Benchmark for Y6FeSb2 (P-62m)

Lattice constant c. Calculations give 4.084 Å with DFT-PBEsol. In the lab it is 4.193 Å (diffraction).

Lattice constant a. Calculations give 8.118 Å with DFT-PBEsol. In the lab it is 8.158 Å (diffraction).

Volume. Calculations give 27 Å³/atom with MACE-MPA-0 (machine-learned potential), 27.19 Å³/atom with DFT-PBE, 25.87 Å³/atom with DFT-PBEsol, 27.2 Å³/atom with r2SCAN+rVV10, 27.55 Å³/atom with DFT-r2SCAN and 24.92 Å³/atom with DFT (LDA). Measurements give 26.85 Å³/atom (diffraction).